Computed values

compound	symmetry	case	experiment	theory	remark	result
scandium gold silicide ScAuSi	P-6m2, no. 187	-	volume = 17.42 Å³/atom (diffraction)	DFT (r2SCAN)	-	atomic volume 17.7 Å^3/atom
rubidium chromium oxide Rb2CrO4	C2/m, no. 12	(0 0 1) face	-	DD-RSH-CAM, with the vacuum from r2SCAN	-	E_vac − E_VBM (DD-RSH-CAM) 8.77 eV; electron affinity (EA) from the DD-RSH-CAM hybrid functional 1.60 eV
cubic double perovskite Ba2LuBiO6	-	-	-	r2SCANh	-	formation enthalpy -2.67 eV/atom
SrCu(SeO3)2	C2/c, no. 15	-	-	constrained RPA (on PBEsol's bands without spin)	-	energy cost of moving an electron between two ions divided by the hopping broadening of its orbitals 6.51; correlation strength U/W of the frontier d bands from constrained RPA 8.52; constrained-RPA on-site interaction U for the frontier d manifold 3.3 eV
calcium magnesium rhodium hydride CaMgRhH5	P42mc, no. 105	-	-	DFT (r2SCAN)	-	atomic volume 10.5 Å^3/atom
AlB2-type UB2	-	-	band gap = 0 eV (a metal, no gap)	DFT (PBE)	-	theoretical bandgap 0.00 eV
Ni2ScSbO6	R3	-	-	r2SCANh	-	Eg (r2SCANh) 4.08 eV; difference between the direct and fundamental band gaps (r2SCANh) 0.04 eV
K2CrSbF6	R-3m	-	-	r2SCAN+U	-	atomic volume 18.2 Å^3/atom
ilmenite-type NiMnO3	-	transition: Curie	-	r2SCAN+U fit to orders, mean field	-	mean-field estimate of the Curie point from Jij fitted to spin-configuration energies 307 K
intermetallic CsAuHg	Imm2, no. 44	-	-	DFT (r2SCAN)	-	atomic volume 32.4 Å^3/atom
scandium magnesium hydride Sc3MgH4	P4/mmm, no. 123	-	-	DFT (PBE)	-	atomic volume 12.8 Å^3/atom
CoMnO(AsO4)	C2/c, no. 15	-	-	r2SCAN+U	-	largest atom-resolved magnetic moment 3.41 Bohr magnetons; μ0M 0.00 T; magnetic energy difference ΔE = E_other − EFM (lowest-energy other order) -2 meV per magnetic atom
iron molybdenum chloride FeMoCl6	P-31c, no. 163	-	-	r2SCAN+U+rVV10	the magnetic order is undecided	largest atom-resolved magnetic moment 4.04 Bohr magnetons; μ0M 0.00 T; magnetic energy difference ΔE = E_other − EFM (lowest-energy other order) -42 meV per magnetic atom
MoRe2Se4	P-1	-	-	r2SCAN+rVV10	-	formation enthalpy -0.55 eV/atom
Cs3Mo5S10Cl3	P21	-	-	DFT (r2SCAN)	-	formation enthalpy -1.30 eV/atom
bismuth magnesium aluminum sulfide BiMg2AlS5	P3m1, no. 156	-	-	DFT (r2SCAN)	-	atomic volume 21.6 Å^3/atom
Na4Fe5O10	C2/m	-	-	r2SCAN+U	-	formation enthalpy -1.71 eV/atom
intermetallic LaZn2Ga2	I4/mmm, no. 139	-	-	DFT (r2SCAN)	-	formation enthalpy -0.59 eV/atom
ScHS	P63/mmc, no. 194	-	-	DFT (PBE)	-	formation enthalpy -1.33 eV/atom
MnCr2O2F4	P42/mnm	-	-	r2SCAN+U	-	atomic volume 11.3 Å^3/atom
Fe3NiAs2	I-42d	-	-	DFT (r2SCAN)	-	largest atom-resolved magnetic moment 3.03 Bohr magnetons; μ0M 1.11 T; magnitude of the spin polarization at the Fermi level 85 %; magnetic energy difference ΔE = E_other − EFM (lowest-energy other order) 60 meV per magnetic atom
ZrSiTe	P4/nmm, no. 129	-	-	DFT (r2SCAN)	-	rigidity modulus 34 GPa; Young modulus 79 GPa
cobalt gallium germanide Co2Ga2Ge	P-4c2, no. 116	-	-	DFT (PBE)	-	magnetic moment 0.00 Bohr magnetons per atom
Li2CdGe	P63/mmc	-	-	DFT (r2SCAN)	-	magnetic moment 0.00 Bohr magnetons per atom